First-principles data

We ran PBE0@PBE on a (001)-oriented film of SnO$_2$ (~8 Å thick, outermost Sn replaced by Hf) and found that its theoretical energy band gap is 4.09 eV. When the (001) surface of HfZrO4 (space group P21) (10.6 Å film) is calculated with HSE06@PBE, the theoretical energy band gap is 4.13 eV. When the (010) CdPdO$_3$ surface (space group Cc) (film thickness 21.3 Å) is calculated with DFT (PBEsol), the theoretical energy band gap is 0.00 eV. We ran DFT (PBE) on the (010) surface of LiSbSe2 (space group Cm) (5.6 Å film) and found that its theoretical energy band gap is 0.23 eV. We ran DFT (PBE) on the (110) OsMnVZr surface (space group F$\bar{4}$3m) (film thickness 4.4 Å) (remark: doubtful) and found that its theoretical energy band gap is 0.00 eV. We ran hybrid DFT (HSE06) on the (110) surface of SnGeO4 (space group I41md) (9.4 Å film) and found that its theoretical energy band gap is 3.17 eV. When a sheet of ZrPtP2F2 (space group Pm) (1 layer) is calculated with DFT (LDA), the theoretical energy band gap is 0.00 eV. Experimentally, TiO2 (anatase, I41/amd) has a band gap of 3.2 eV. We ran HSEsol on TiO2 (space group P42/nmc) and found that its theoretical energy band gap is 3.92 eV. When HfZrGeTiO$_8$ (space group I$\bar{4}$) is calculated with DFT (PBEsol), the theoretical energy band gap is 3.22 eV. When a (0001)-oriented film of Si$_3$N$_4$ (roughly 7 angstroms thick) is calculated with HSE06@PBE, the theoretical energy band gap is 3.26 eV. We ran DFT (PBE) on the (11$\bar{2}$0) ScRbO$_2$ surface (space group P6$_3$/mmc) (film thickness 4.9 Å) and found that its theoretical energy band gap is 1.79 eV. When the (100) CuCo$_3$ surface (space group I4/mmm) (film thickness 7.0 Å) is calculated with revPBE, the theoretical energy band gap is 0.00 eV.